BEEF-vdW run on wurtzite beryllium oxide finished: volume = 7.1 Å³/atom [lab value: volume = 6.90 Å³/atom (diffraction)]
r2SCAN+U run on monoclinic VCrF4 (#14) finished: formation energy = -2.84 eV atom⁻¹
r2SCAN meta-GGA run on rhombohedral Al3Fe3Y2Lu (#166) finished: volume = 18.1 Å³/atom
HSE06 hybrid DFT run on rhombohedral Mo2InKO8 (#148) finished: calculated Eg = 5.41 eV
vdW-DF-cx run on trigonal SiBO3Cl (#147) finished: formation energy = -2.33 eV atom⁻¹
HSE06 hybrid DFT run on hexagonal CuSrAs (#194) finished: formation energy = -0.94 eV atom⁻¹
r2SCAN+rVV10 run on orthorhombic VFeO3 (#62) finished: formation energy = -2.18 eV atom⁻¹
r2SCANh run on CuBS2 (C222) finished: volume = 14.1 Å³/atom
r2SCAN meta-GGA run on triclinic Cs3Rb2S5C5N5 (#1) finished: volume = 26.3 Å³/atom
r2SCAN+rVV10 run on NiBi3 (Pnma) finished: net spin moment = 0.00 μ_B/atom
r2SCAN meta-GGA run on monoclinic MoBr6Cl2 (#11) finished: volume = 32.7 Å³/atom
r2SCAN meta-GGA run on tetragonal Ir4Mn4H (#123) finished: formation energy = -0.37 eV atom⁻¹
r2SCAN+rVV10 run on Na2AuAs (Cmcm) finished: bulk modulus = 36 GPa
r2SCAN meta-GGA run on BiF5 (I4/m) finished: net spin moment = 0.00 μ_B/atom
r2SCAN meta-GGA run on monoclinic rubidium dihydrogen phosphate (#10) finished: net spin moment = 0.00 μ_B/atom
r2SCAN+U run on Ce3U2O8N2 (C2/m) finished: ρ = 8.69 g/cm^3, signed distance to the hull of all other phases (positive above) = 61 meV per atom, DOS(EF) = 0.34 per eV per atom
HSEsol run on orthorhombic AuRbSe (#63) finished: net spin moment = 0.00 μ_B/atom
r2SCAN+rVV10 run on Na2PbI4 (C2/m) finished: formation energy = -1.12 eV atom⁻¹
r2SCAN meta-GGA run on cubic cesium lithium tungstate (#216) finished: volume = 21.5 Å³/atom
r2SCAN meta-GGA run on monoclinic NiCs3O3 (#12) finished: calculated minimum direct band gap = 1.03 eV
r2SCAN meta-GGA run on tetragonal CuCs3F5 (#127) finished: formation energy = -2.61 eV atom⁻¹
r2SCAN meta-GGA run on monoclinic EuSr3O4 (#12) finished: formation energy = -2.97 eV atom⁻¹
r2SCAN meta-GGA run on monoclinic Ba5SrO10C2 (#13) finished: net spin moment = 0.00 μ_B/atom
DFT (PBE) run on Cs4KAu5 (R-3m) finished: formation energy = -0.30 eV atom⁻¹